Computed values

β-Si3N4 (P6_3/m) (-2% (0001) biaxial strain) was studied in GFN1-xTB (tight binding), where its volume equals 11.0 Å³/atom. Experimentally, unstrained Si3N4 (P63/m) has a volume of 10.39 Å³/atom (200 K, diffraction). Within PET-OMAD-S (machine-learned potential), lautite (CuAsS) (+1% (010) biaxial strain) is found to have a volume of 19.1 Å³/atom. Measurements on unstrained CuAsS (Pnma) find a volume of 19.35 Å³/atom (298 K, diffraction). the copper gallium tin nitride CuGa2SnN4 (P-6m2) was studied in GGA-PBEsol, where its volume equals 12.1 Å³/atom. Within MACE-MPA-0 (machine-learned potential), In5PAs4 (R3m) is found to have a volume of 29.1 Å³/atom. the calcium palladium arsenide CaPd2As2 (I4/mmm) (+2% (001) biaxial strain) was studied in GGA-PBE, where its volume equals 20.0 Å³/atom. Within SevenNet-l3i5 (machine-learned potential), the lithium tantalum niobium oxide Li2TaNbO6 (P4/m) is found to have a volume of 11.8 Å³/atom. Within GGA-PBE, the zirconium tungsten oxide ZrWO2 (P-6) (external pressure of 8 GPa) is found to have a volume of 11.7 Å³/atom. the strontium manganese arsenide SrMn2As2 (P-3m1) (-1% (0001) biaxial strain) was studied in PET-OMat-S (machine-learned potential) (remark: not the ground state), where its volume equals 20.9 Å³/atom. CoNi3Al4 intermetallic (Im-3m) (+0.5% (001) biaxial strain) was studied in SevenNet-0 (machine-learned potential), where its volume equals 12.0 Å³/atom. Within PBE+D4, rock-salt RbI (Fm-3m) is found to have a volume of 50.4 Å³/atom. Measurements on it find a volume of 49.21 Å³/atom (diffraction). the zinc mercury telluride ZnHgTe2 (R3m) (+2% (0001) biaxial strain) was studied in r2SCAN+SOC, where its volume equals 32.6 Å³/atom. the lithium bismuth iodide LiBiI4 (C2/m) was studied in PBE+D3(BJ), where its volume equals 36.2 Å³/atom. PdFe intermetallic (P4/mmm) was studied in PET-OMat-S (machine-learned potential), where its volume equals 13.7 Å³/atom. Ga2Al3NP4 (Cm) was studied in GGA-PBEsol, where its volume equals 17.9 Å³/atom. the titanium cobalt silicide TiCoSi (P-62m) (ε_[0001] = -0.75%, uniaxial) was studied in PET-OMat-S (machine-learned potential), where its volume equals 12.9 Å³/atom. Al3PAs2 (Cmc2_1) was studied in GFN1-xTB (tight binding), where its volume equals 21.5 Å³/atom. Mo was studied in r2SCAN+rVV10, where its volume equals 15.6 Å³/atom. As measured, it has a volume of 15.57 Å³/atom (diffraction). Within DFT-LDA, Ag5NiSn2 intermetallic (Pmm2) (external pressure of 12 GPa) is found to have a volume of 15.4 Å³/atom. body-centered cubic Ru was studied in GGA-PBE, where its volume equals 14.2 Å³/atom. Measurements on Ru (P63/mmc) find a volume of 13.57 Å³/atom (diffraction). TiWCo6 intermetallic (P4/mmm) was studied in GGA-PBE, where its volume equals 11.5 Å³/atom. Within GGA-PBEsol, In2Al2BAs5 (Cm) (-1% (001) biaxial strain) is found to have a volume of 22.4 Å³/atom. SnGe2SiO8 (C2) (-3% biaxial strain in the (100) plane) was studied in GGA-PBEsol, where its volume equals 14.6 Å³/atom. the bismuth selenide Bi8Se9 (R-3m) was studied in rev-vdW-DF2, where its volume equals 30.5 Å³/atom. Within PET-OMAD-S (machine-learned potential), Al3Fe intermetallic (Pm-3m) is found to have a volume of 13.3 Å³/atom. Within PBE+D3(BJ), the hafnium zirconium chloride HfZrCl6 (P312) (external pressure of 6 GPa) is found to have a volume of 20.5 Å³/atom. Within CHGNet 0.3.0+D3(BJ) (machine-learned potential), Zn2SSe (P-4m2) (+1.5% (001) biaxial strain) is found to have a volume of 21.1 Å³/atom. Within GGA-PBEsol, SnSi4C2Ge3 (Cm) is found to have a volume of 17.4 Å³/atom. the magnesium cobalt telluride MgCoTe4 (P2_1/c) was studied in GGA-PBEsol, where its volume equals 24.1 Å³/atom. Within MS2, Cs2SiF6 (Fm-3m) is found to have a volume of 19.6 Å³/atom. Experimentally, it has a volume of 19.52 Å³/atom (diffraction). Within PET-MAD-S 1.6 (machine-learned potential), InAlSb2 (R3m) is found to have a volume of 32.1 Å³/atom. Within GGA-PBEsol, Bi2InN3 (P-3m1) is found to have a volume of 15.2 Å³/atom. the lanthanum yttrium nitride LaYN2 (P4/mmm) was studied in revTPSS, where its volume equals 16.7 Å³/atom.